Calculated properties

Q: What does LDA (VWN) give for FeCoNi [Pnma]?
A: The net moment is 1.50 μB/atom.
When Fe0.3333Co0.3333Ni0.3333 (alloy, Fm-3m) is measured, the saturation moment per atom is 1.7 μB (5 K, SQUID magnetometry).

Q: What does r²SCAN give for TaCoAg2Al4 [P4/mmm]?
A: The net moment is 0.27 μB/atom.

Task: estimate the GGA-PBEsol result for TiNbV2N4 [#123] (cell parameters taken from ZrNbV2N4).
Answer: net moment 0.09 μB/atom

Q: What does r²SCAN give for Mo4Rh8Co3Ni [#8]?
A: The net moment is 0.29 μB/atom.

Task: estimate the r²SCAN result for BaCr2O5 [#59] (+3% axial strain in the [001] direction).
Answer: net moment 0.00 μB/atom

Q: What does DFT-LDA give for Fe9Co2Ni [#123]?
A: The net moment is 2.09 μB/atom.

Task: estimate the r2SCAN+SOC result for Nb2RuIrO8 [#44] (under biaxial strain of +1% in the (001) plane).
Answer: net moment 0.08 μB/atom

Q: What does HSE give for PdCrTe4 [#10]?
A: The net moment is 0.47 μB/atom.

Q: What does rVV10 give for TiVMn2S8 [P1]?
A: The net moment is 0.50 μB/atom.

Task: estimate the GGA-PBEsol result for RuAg6Pd2 [#71] (remark: doubtful).
Answer: net moment 0.21 μB/atom

Task: estimate the HSE12 result for FeBi3O7 [C2221] (remark: not the ground state).
Answer: net moment 0.27 μB/atom

Q: What does HISS give for ferrous pyrophosphate [#14]?
A: The net moment is 0.73 μB/atom.

Task: estimate the DFT-LDA result for TiTa2Se4 [C2/m].
Answer: net moment 0.13 μB/atom

Q: What does r²SCAN give for Fe2Pd7 [#69] (antiferromagnetic order between adjacent (110) planes)?
A: The net moment is 0.00 μB/atom.

Q: What does r²SCAN give for gamma′-tetracobalt nitride (external pressure of 4 GPa)?
A: The net moment is 1.34 μB/atom.

Task: estimate the r²SCAN result for V4S2Te3Se3 [#6].
Answer: net moment 0.33 μB/atom

Task: estimate the r2SCAN+SOC result for LaRuVSi2 [#119].
Answer: net moment 0.17 μB/atom

Q: What does GGA-PBEsol give for Ru4Ni5 [#87]?
A: The net moment is 0.16 μB/atom.

Q: What does MS-B86bl give for NdIrAs [#109] (cell parameters taken from NdIrP)?
A: The net moment is 1.07 μB/atom.

Q: What does r2SCAN+rVV10 give for Mn4FeRu3Ni4Ga4 [#215]?
A: The net moment is 1.03 μB/atom.

Task: estimate the HSEsol result for Rb2NaMnH6 [#164].
Answer: net moment 0.20 μB/atom

Q: What does r²SCAN give for Ni2CoCuIn2 [P3m1] (-3% biaxial strain in the (0001) plane)?
A: The net moment is 0.26 μB/atom.

Q: What does N12 give for Ta2TiWCo8 [#115] (external pressure of 6 GPa)?
A: The net moment is 0.14 μB/atom.

Q: What does HISS give for V2Se3Te [R3m]?
A: The net moment is 0.35 μB/atom.

Task: estimate the WC result for CrMn2Pt [#225] (cell parameters taken from CrMn2Co) (remark: doubtful).
Answer: net moment 1.34 μB/atom

Task: estimate the r²SCAN result for gadolinium oxychloride [#129] (-1.5% axial strain in the [001] direction).
Answer: net moment 2.33 μB/atom

Q: What does HISS give for Fe6PtPdNi2 [#99] (under biaxial strain of -3% in the (001) plane)?
A: The net moment is 2.07 μB/atom.

Q: What does DFT-LDA give for vanadium disulfide [#42]?
A: The net moment is 0.00 μB/atom.

Q: What does LDA (VWN) give for CrPt12Zn3 [#123] (ε_biax = -1.5% in the (001) plane, all other strains zero)?
A: The net moment is 0.12 μB/atom.

Q: What does DFT-LDA give for Cr2Pd2AgAu3 [#69]?
A: The net moment is 1.04 μB/atom.

Task: estimate the HSE result for Rb2FeF5 [#123] (under uniaxial strain of +3% in the [001] direction, other dimensions fixed).
Answer: net moment 0.00 μB/atom

Task: estimate the LDA+SOC result for SnReS4 [#12] (external pressure of 4 GPa).
Answer: net moment 0.00 μB/atom